First-principles data

We ran PBEsol on the Bi(Ge) defect (6-fold site) in monoclinic Sn2Ge3STe4 (Cm, No. 8) (1 of 9 replaced) and found that its energy of substitution is 0.20 eV.

We ran r2SCAN+rVV10 on the Zr(Cd) defect in cadmium telluride (1 of 16 replaced) (remark: doubtful: the moment doesn't fit the electron count, so bands are partly filled on this k-mesh) and found that its cell spin magnetic moment is 1.75 μB and its maximum spin magnetic moment on a single atom is 1.074 μB.

We ran PBEsol on a (010) slab of AgPd5 (thickness of about 12 Å, with substitution of the outermost Pd by Ni) and found that its density of electronic states g(E) within roughly 0.2 eV on either side of the Fermi level is 1.593 states/eV per atom, its spin polarisation of the electronic states near the Fermi level is -61.12 % and its maximum spin magnetic moment on a single atom is 0.867 μB.

We ran rev-vdW-DF2 on tetragonal La8As5P (I-4, No. 82) and found that its density of electronic states g(E) within roughly 0.4 eV on either side of the Fermi level is 0.820 states/eV per atom.

We ran PBEsol on CdSe (Fm-3m) and found that its density of electronic states g(E) within roughly 0.4 eV on either side of the Fermi level is 0.333 states/eV per atom.

We ran r2SCAN on the neutral Va(O) defect (site 2 of 3) in monoclinic RuSr2NaO6 (P21/c, No. 14) (calculated in a cell of 40 atoms) and found that its largest host-atom relaxation distance is 1.129 Å.

We ran r2SCAN on hexagonal Pd6TaHf (P63/mmc, No. 194) and found that its density of electronic states g(E) within roughly 0.4 eV on either side of the Fermi level is 0.310 states/eV per atom.

When monoclinic Mo10Si5P (C2, No. 5) is calculated with BEEF-vdW, the density of electronic states g(E) within roughly 0.4 eV on either side of the Fermi level is 0.732 states/eV per atom.

When CaRh2GaSi (I4mm) is calculated with PBEsol, the density of electronic states g(E) within roughly 0.2 eV on either side of the Fermi level is 0.410 states/eV per atom, the Voigt–Reuss–Hill shear modulus is 57.59 GPa, the aggregate Young's modulus Y (VRH) is 148.3 GPa, the C11 is 187.7 GPa, the C12 is 93.97 GPa and the C13 is 80.44 GPa.

When rhombohedral SnAu5 (R32, No. 155) is calculated with MACE-MPA-0 (machine-learned potential), the average volume per atom is 19.0 Å³ per atom. In experiments on it, the volume is 17.88 Å³/atom (diffraction).

When the (10-10) surface of CePd2In (P63/mmc) (4.0 Å film) is calculated with HSE12s, the magnetization M is 0.26 μB per atom.

We ran TASK on the (100) surface of tetragonal Ni2PtRh (I-4m2, No. 119) (t_film = 3.6 Å) and found that its magnetization M is 0.85 μB per atom.

We ran r2SCAN on the neutral Hf(i) defect in triclinic Nb5HfC4 (P-1, No. 2) (calculated in a cell of 30 atoms) and found that its largest host-atom relaxation distance is 2.464 Å.

We ran MS-PBEl on a (101) film of RhSn2 (about 11 Å thick) and found that its density of electronic states g(E) within roughly 0.2 eV on either side of the Fermi level is 0.551 states/eV per atom.

When the P(Te) defect (site 3 of 3) in triclinic Pt5Se7Te3 (P1, No. 1) (1 of 6 replaced) is calculated with r2SCAN+D3(BJ), the density of electronic states g(E) within roughly 0.4 eV on either side of the Fermi level is 0.225 states/eV per atom.

We ran optB88-vdW on the (010) surface of Mg2LaPd (Cmcm) (10.4 Å film) and found that its work function is 2.88 eV.

When the (100) surface of tetragonal SnNi2LaP (P4/nmm, No. 129) (t_film = 6.4 Å) is calculated with vdW-DF-cx (remark: doubtful: it includes the strain energy of another functional's geometry), the surface formation energy is 1.47 J m⁻².

We ran HSE06 on the (010) surface of VTaO4 (P21/c) (9.4 Å film) and found that its maximum spin magnetic moment on a single atom is 1.664 μB.

When the C(N) defect in triclinic CsH2N (P1, No. 1) (1 of 8 replaced) is calculated with BLYP, the calculated widest band gap in the vicinity of the Fermi level is 1.382 eV and the calculated energy gap between occupied and unoccupied states is 1.382 eV.

We ran r2SCAN on the Mo(W) defect (site 1 of 2) in rhombohedral tristrontium tungstate (R-3, No. 148) (1 of 4 replaced) and found that its lattice parameter along the a axis is 9.851 Å, its cell parameter along the c axis is 11.49 Å, its mean dopant-site bond length (CN = 6) is 1.935 Å and its ΔV/V (per-atom volumes) is -0.158 %.

We ran SevenNet-0 (machine-learned potential) on the neutral Va(Ga) defect (site 1 of 2) in monoclinic Ga2Mg3GeO8 (Cm, No. 8) (28-site supercell, all Δμ = 0 relative to the elemental phases) and found that its formation energy E_f is 8.21 eV.

When monoclinic IrRu4Mn (Pm, No. 6) is calculated with PBEsol, the average volume per atom is 13.1 Å³ per atom.

When the (10-10) surface of trigonal PdRh2Mg6 (P-3m1, No. 164) (t_film = 7.8 Å) is calculated with MS-B86bl, the calculated E_gap is 0.00 eV.

When a sheet of InGeTe3 (P-31m) (1 layer) is calculated with PBEsol+D3(BJ), the conduction band minimum below the vacuum level is 4.37 eV.